compound, space group, system, method, remark, result, expt.
WMo4As3P2, Cm, +2% biaxial strain in the (010) plane, SevenNet-0 (machine-learned potential), -, strain energy Es 6.542 meV/atom; average in-plane stress (σxx + σyy)/2 (tensile > 0) 3.398 GPa, -
AgIn, Imma, -, DFT-r2SCAN, -, atomic volume 21.0 Å³/atom, -
GeGa2Te4, I-4m2, -, MACE-MPA-0 (machine-learned potential), -, atomic volume 28.1 Å³/atom, -
Sn3Ag2, P-3m1, -, DFT-PBE, -, wavenumber of the lowest-lying optical phonon at the Brillouin zone centre (negative if imaginary) 43.52 1/cm, -
β-FeB, Pnma, "(001) biaxial strain, ε = +1%", MACE-MPA-0 (machine-learned potential), -, strain energy Es 2.229 meV/atom; average in-plane stress (σxx + σyy)/2 (tensile > 0) 4.462 GPa, -
AlIn6Sb7, Cm, fixed Ga6AlSb7 cell, DFT-PBE, -, average nearest-neighbour interatomic distance 2.672 Å; mean In-site bond distance (CN = 4) 2.715 Å, -
RbN2, I4/mmm, "(100) biaxial strain, ε = +0.75%", PET-OMat-S (machine-learned potential), -, wavenumber of the lowest-lying optical phonon at the Brillouin zone centre (negative if imaginary) 139.8 1/cm, -
GeScSbSe4, I-4m2, -, DFT-PBEsol, -, mass per unit volume 5.433 g/cc; average nearest-neighbour interatomic distance 2.710 Å; lattice constant a 5.551 Å; cell parameter along the c axis 11.02 Å; mean Sc-site bond distance (CN = 6) 2.748 Å, -
face-centered cubic Pt, -, -, DFT-PBE, -, bulk modulus 249 GPa, "bulk modulus = 276 GPa (fcc, 298 K, annealed)"
HfZrO4, P-4m2, at 3 GPa, DFT-PBEsol, without LO-TO splitting, highest Γ-point phonon frequency 664 1/cm, -
YRbOTe, Pmm2, -, DFT-HSE06, -, calculated lowest direct bandgap 0.909 eV, -
Ga6PAs2Sb3, P3m1, -, DFT-r2SCAN, without LO-TO splitting, highest Γ-point phonon frequency 349 1/cm, -
Cd3Mn3O8, C2/m, +0.75% [010] uniaxial strain, DFT-PBEsol, -, "largest atomic spin magnetic moment 3.598 Bohr magnetons; strain energy Es 0.087 meV/atom; σ (uniaxial, tension positive) 0.413 GPa", -
tetragonal gamma-AlLiO2, -, "(001) biaxial strain, ε = +1.6%", DFT (LDA), -, calculated lowest direct bandgap 4.514 eV, -
Ga3Al, P-6m2, -, PET-OMat-S (machine-learned potential), -, ΔHf 0.05 eV/atom, -
TaSnS2, P63/mmc, -1% biaxial strain in the (0001) plane, DFT-r2SCAN, -, relative change in the (0001) interplanar spacing 0.274 %, -
ordered In0.6Al0.4P, Imm2, -, DFT-PBEsol, -, bulk modulus 75 GPa, -
ordered CdTe0.5S0.5, P-4m2, -, DFT-PBE, without LO-TO splitting, highest Γ-point phonon frequency 218 1/cm, -
ordered GaP0.5Sb0.5, Pmm2, -, DFT-r2SCAN, -, mass per unit volume 4.995 g/cc; average nearest-neighbour interatomic distance 2.488 Å; lattice constant a 4.097 Å; length of lattice vector b 4.097 Å; cell parameter along the c axis 23.14 Å, -
ordered Zn0.5Hg0.5Te, P-4m2, "(001) biaxial strain, ε = +1.5%", WC, -, atomic volume 31.3 Å³/atom, -
MgGeO3 ilmenite, -, -, DFT-PBE, -, mass per unit volume 4.769 g/cc; average nearest-neighbour interatomic distance 1.921 Å; lattice constant a 5.011 Å; cell parameter along the c axis 13.93 Å; mean Ge-site bond distance (CN = 3) 1.891 Å, "density = 4.97 g/cm³ (ilmenite), a = 4.932, c = 13.723 Å (ilmenite, 40 K, X-ray powder diffraction)"
Cu3AuSb4, P2/m, -, DFT-PBEsol, -, ΔHf -0.02 eV/atom, -
Ge2As2O5, P-3m1, -, DFT-r2SCAN, doubtful, N(E) within ~0.2 eV of EF 0.050 states/eV per atom, -
AlGaIn2P4, Cm, -, MACE-MPA-0 (machine-learned potential), -, atomic volume 23.6 Å³/atom, -